formula; symmetry; case; method; result; experiment
RbMgSb; P4/nmm, no. 129; under an applied pressure of 1.5 GPa; r2SCAN; "a-axis lattice constant 4.811 Å; lattice constant c 8.360 Å; volumetric mass density 3.973 g/cm³; nearest-neighbor distance averaged over all atoms 3.154 Å; shortest bond length from Sb to its first coordination sphere 2.897 Å; maximum first-shell bond length around antimony 2.897 Å"; -
Ca2La2Ru; P4/mmm, no. 123; -; r2SCAN; "a-axis lattice constant 5.452 Å; lattice constant c 6.002 Å; volumetric mass density 4.272 g/cm³; nearest-neighbor distance averaged over all atoms 3.007 Å; mean bond length at the Ru site for 6-fold coordination 2.818 Å"; -
gamma-InSe; R3m; -1.2% biaxial strain in the (0001) plane; r2SCAN+D3(BJ); "a-axis lattice constant 3.975 Å; lattice constant c 25.53 Å; volumetric mass density 5.526 g/cm³; nearest-neighbor distance averaged over all atoms 2.633 Å; shortest bond length from In to its first coordination sphere 2.633 Å; maximum first-shell bond length around indium 2.784 Å"; unstrained InSe (rhombohedral, R3m): a = 4 Å (X-ray diffraction), density 5.59 g/cm³
NiAu4; I4/m, no. 87; -; r2SCAN; "a-axis lattice constant 6.396 Å; lattice constant c 3.948 Å; volumetric mass density 17.41 g/cm³; nearest-neighbor distance averaged over all atoms 2.796 Å; mean bond length at the Ni site for 12-fold coordination 2.824 Å"; -
Mg2InSbN4; Pmn2_1, no. 31; -; r2SCAN; "a-axis lattice constant 6.832 Å; lattice parameter b 5.943 Å; lattice constant c 5.487 Å; volumetric mass density 5.087 g/cm³; nearest-neighbor distance averaged over all atoms 2.037 Å; mean bond length at the In site for 4-fold coordination 2.169 Å"; -
CsKAg2O4; C2; -2% biaxial strain in the (001) plane; r2SCAN; "a-axis lattice constant 6.833 Å; lattice parameter b 9.299 Å; lattice constant c 5.821 Å; volumetric mass density 4.250 g/cm³; nearest-neighbor distance averaged over all atoms 2.202 Å; shortest bond length from Ag to its first coordination sphere 1.992 Å"; -
In2Ga2Sb3As; P3m1; -1.5% biaxial strain in the (0001) plane; r2SCAN; "a-axis lattice constant 4.331 Å; lattice constant c 14.67 Å; volumetric mass density 5.641 g/cm³; nearest-neighbor distance averaged over all atoms 2.650 Å; shortest bond length from Sb to its first coordination sphere 2.648 Å; maximum first-shell bond length around antimony 2.826 Å"; -
B1 LiF; -; -; PBEsol; "a-axis lattice constant 4.003 Å; volumetric mass density 2.686 g/cm³; nearest-neighbor distance averaged over all atoms 2.001 Å; shortest bond length from Li to its first coordination sphere 2.001 Å; maximum first-shell bond length around lithium 2.001 Å"; a = 4 Å (NaCl type, derived from density with Avogadro number 6.2e23, from measured density), density 2.63 g/cm³ (given as specific gravity)
MgCuO2; Cmme, no. 67; -1.5% [010] uniaxial strain; r2SCAN; "a-axis lattice constant 6.064 Å; lattice parameter b 8.100 Å; lattice constant c 3.042 Å; volumetric mass density 5.327 g/cm³; nearest-neighbor distance averaged over all atoms 1.991 Å; shortest bond length from Cu to its first coordination sphere 1.946 Å"; -
HfTiV2Ge2; I4mm, no. 107; -; r2SCAN; "a-axis lattice constant 3.655 Å; lattice constant c 14.15 Å; volumetric mass density 8.318 g/cm³; nearest-neighbor distance averaged over all atoms 2.617 Å; mean bond length at the Ti site for 5-fold coordination 2.676 Å"; -
Cd2ZnTe3; P3m1; -0.5% biaxial strain in the (0001) plane; HSE06; "a-axis lattice constant 4.514 Å; lattice constant c 11.21 Å; volumetric mass density 5.647 g/cm³; nearest-neighbor distance averaged over all atoms 2.746 Å; shortest bond length from Zn to its first coordination sphere 2.661 Å; maximum first-shell bond length around zinc 2.727 Å"; -
Ti4CuInC2; P-6m2; -; r2SCAN; "a-axis lattice constant 3.077 Å; lattice constant c 13.62 Å; volumetric mass density 5.856 g/cm³; nearest-neighbor distance averaged over all atoms 2.301 Å"; -
TaPd2Al; P4/mmm, no. 123; -; r2SCAN; "a-axis lattice constant 2.886 Å; lattice constant c 7.232 Å; volumetric mass density 11.60 g/cm³; nearest-neighbor distance averaged over all atoms 2.664 Å; mean bond length at the Pd site for 13-fold coordination 2.816 Å"; -
Ba3Mg2As4; C2/m, no. 12; under an applied pressure of 3 GPa; r2SCAN; "a-axis lattice constant 16.86 Å; lattice parameter b 4.499 Å; lattice constant c 7.167 Å; volumetric mass density 5.016 g/cm³; nearest-neighbor distance averaged over all atoms 2.814 Å; shortest bond length from Ba to its first coordination sphere 3.237 Å"; -
AuSiAs; R3m, no. 160; -3% [11-20] uniaxial strain; r2SCAN; "a-axis lattice constant 3.636 Å; lattice constant c 17.73 Å; volumetric mass density 7.497 g/cm³; nearest-neighbor distance averaged over all atoms 2.326 Å; shortest bond length from Au to its first coordination sphere 2.314 Å; maximum first-shell bond length around gold 2.489 Å"; -
Mg3NBi; Pm-3m; at 20 GPa; r2SCAN; "a-axis lattice constant 4.144 Å; volumetric mass density 6.906 g/cm³; nearest-neighbor distance averaged over all atoms 2.243 Å; shortest bond length from Bi to its first coordination sphere 2.930 Å; maximum first-shell bond length around bismuth 2.930 Å; relative volume variation -15.76 %"; -
Zr2GaSb3; P-4m2, no. 115; -; r2SCAN; "a-axis lattice constant 3.933 Å; lattice constant c 8.769 Å; volumetric mass density 7.559 g/cm³; nearest-neighbor distance averaged over all atoms 2.916 Å; shortest bond length from Sb to its first coordination sphere 2.781 Å; maximum first-shell bond length around antimony 3.447 Å"; -
HfSeS; P3m1; -; r2SCAN+D3(BJ); "a-axis lattice constant 3.690 Å; lattice constant c 6.048 Å; volumetric mass density 6.742 g/cm³; nearest-neighbor distance averaged over all atoms 2.583 Å; mean bond length at the S site for 3-fold coordination 2.541 Å"; -
TlF; P4/nmm, no. 129; -; r2SCAN+rVV10; "a-axis lattice constant 3.643 Å; lattice constant c 6.131 Å; volumetric mass density 9.120 g/cm³; nearest-neighbor distance averaged over all atoms 2.421 Å; shortest bond length from F to its first coordination sphere 2.421 Å; maximum first-shell bond length around fluorine 2.689 Å"; "a = 3.783, c = 6.123 Å (diffraction); TlF (Pbcm): density 8.36 g/cm³ (293 K)"
8H-SiC; P6_3mc, no. 186; under an applied pressure of 7.5 GPa; r2SCAN; "a-axis lattice constant 3.046 Å; lattice constant c 19.92 Å; volumetric mass density 3.326 g/cm³; nearest-neighbor distance averaged over all atoms 1.865 Å; shortest bond length from Si to its first coordination sphere 1.865 Å; maximum first-shell bond length around silicon 1.873 Å"; "SiC (8H, P63mc) at ambient pressure: a = 3.078, c = 20.108 Å; SiC (phase not stated) at ambient pressure: density 3200 kg/m³, or 3.2 g/cm³ (filament)"
MgPbSn2Te4; P2/m, no. 10; (001) in-plane biaxial strain of +3%; r2SCAN; "a-axis lattice constant 7.950 Å; lattice parameter b 4.613 Å; lattice constant c 7.596 Å; volumetric mass density 6.227 g/cm³; nearest-neighbor distance averaged over all atoms 3.147 Å; shortest bond length from Pb to its first coordination sphere 3.220 Å"; -
LuIr; P6_3/mmc, no. 194; +1.2% [0001] uniaxial strain; r2SCAN; "a-axis lattice constant 4.296 Å; lattice constant c 5.375 Å; volumetric mass density 14.20 g/cm³; nearest-neighbor distance averaged over all atoms 2.754 Å; shortest bond length from Ir to its first coordination sphere 2.687 Å; maximum first-shell bond length around iridium 2.821 Å"; -
In; I4/mmm, no. 139; -1% [001] uniaxial strain; r2SCAN; "a-axis lattice constant 3.300 Å; lattice constant c 4.790 Å; volumetric mass density 7.308 g/cm³; nearest-neighbor distance averaged over all atoms 3.300 Å; shortest bond length from In to its first coordination sphere 3.300 Å; maximum first-shell bond length around indium 3.344 Å"; "unstrained In (distorted ccp, I4/mmm): density 7.31 g/cm³; unstrained In (tetragonal, I4/mmm): a = 4.598 Å (298 K, face-centred cell)"
Ga3AlAs2Sb2; Cmm2; -; r2SCAN; "a-axis lattice constant 8.355 Å; lattice parameter b 8.356 Å; lattice constant c 5.917 Å; volumetric mass density 5.061 g/cm³; nearest-neighbor distance averaged over all atoms 2.528 Å"; -
CaIr2SiGe; I4mm, no. 107; -; r2SCAN; "a-axis lattice constant 4.120 Å; lattice constant c 10.17 Å; volumetric mass density 10.10 g/cm³; nearest-neighbor distance averaged over all atoms 2.546 Å; shortest bond length from Si to its first coordination sphere 2.366 Å; maximum first-shell bond length around silicon 2.554 Å"; -
CdZn2STe2; I-4m2, no. 119; -1.5% [001] uniaxial strain; HSE06; "a-axis lattice constant 4.294 Å; lattice constant c 17.91 Å; volumetric mass density 5.336 g/cm³; nearest-neighbor distance averaged over all atoms 2.566 Å; shortest bond length from Cd to its first coordination sphere 2.788 Å; maximum first-shell bond length around cadmium 2.788 Å"; -
AlSiTe; C2/m, no. 12; -; r2SCAN+rVV10; "a-axis lattice constant 6.914 Å; lattice parameter b 3.997 Å; lattice constant c 12.00 Å; volumetric mass density 3.728 g/cm³; nearest-neighbor distance averaged over all atoms 2.498 Å; mean bond length at the Te site for 3-fold coordination 2.644 Å"; -
Sr2NiCuSb2; P-6m2, no. 187; (0001) in-plane biaxial strain of +2.4%; r2SCAN; "a-axis lattice constant 4.511 Å; lattice constant c 9.033 Å; volumetric mass density 5.642 g/cm³; nearest-neighbor distance averaged over all atoms 2.875 Å; shortest bond length from Cu to its first coordination sphere 2.605 Å; maximum first-shell bond length around copper 2.605 Å"; -
Zn5S2Se2Te; Imm2, no. 44; -; r2SCAN; "a-axis lattice constant 4.004 Å; lattice parameter b 4.004 Å; lattice constant c 28.07 Å; volumetric mass density 4.993 g/cm³; nearest-neighbor distance averaged over all atoms 2.417 Å"; -
KAgO; P4/nmm; -; r2SCAN; "a-axis lattice constant 3.859 Å; lattice constant c 6.881 Å; volumetric mass density 5.281 g/cm³; nearest-neighbor distance averaged over all atoms 2.606 Å; mean bond length at the Ag site for 4-fold coordination 2.531 Å"; KAgO (tetragonal, I-4): density 4.01 g/cm³ (directly measured density)
ScPdCuGe2; I-4m2, no. 119; -; r2SCAN; "a-axis lattice constant 3.936 Å; lattice constant c 10.60 Å; volumetric mass density 7.287 g/cm³; nearest-neighbor distance averaged over all atoms 2.533 Å; shortest bond length from Ge to its first coordination sphere 2.367 Å; maximum first-shell bond length around germanium 2.454 Å"; -
Ca5MgS6; C2/m; -; r2SCAN; "a-axis lattice constant 6.885 Å; lattice parameter b 11.93 Å; lattice constant c 6.882 Å; volumetric mass density 2.600 g/cm³; nearest-neighbor distance averaged over all atoms 2.758 Å; cell angle beta (conventional cell) 109.5 °"; -